First-principles data

Compound & Space group & Case & Method & Result & experimental value \\
\hline
Ag & R-3m & -3% uniaxial strain along [1-100] & SCC-DFTB (tight binding) & V/N 19.2 A^3/atom & unstrained Ag (Fm-3m): volume = 17.05 Å³/atom (293 K, diffraction) \\
NiCoRu & P3m1 & on the lattice of RuCoRh & PBEsol & average distance from each atom to its closest neighbor 2.563 angstrom; Ni-site bond length averaged over the 12 nearest neighbours 2.610 angstrom & - \\
GaInS2 & - & two-dimensional structure & r2SCAN+SOC & in-plane ⟨Y2D⟩ 70.69 N/m & - \\
Zn2MgSe3 & P3m1 & - & HSE06@PBE & calculated electronic band gap 2.35 eV & - \\
orthorhombic tridymite (SiO2) & C2221 & +1.6% uniaxial strain along [100] & BKS (force field) & lowest zone-centre optic mode frequency (negative when imaginary) 32.30 cm⁻¹ & - \\
PbRuSr2O6 & I4/m & - & PBE & D(E) averaged from about 0.2 eV below to about 0.2 eV above EF 0.181 states/eV per atom; spin polarization ratio near the Fermi energy -11.02 %; maximum site-projected spin moment 1.735 Bohr magnetons & - \\
Al2GaP3 & Cmc21 & Cmc21 order with 33% unlike pairs & PBE & total-energy difference E − E(ordered Cm) -0.517 meV per atom & - \\
Ga4Te2SeS & P3m1 & - & PBE+D3(BJ) & C33 33.84 GPa; C44 9.97 GPa; Hill-averaged Poisson ratio 0.255 & - \\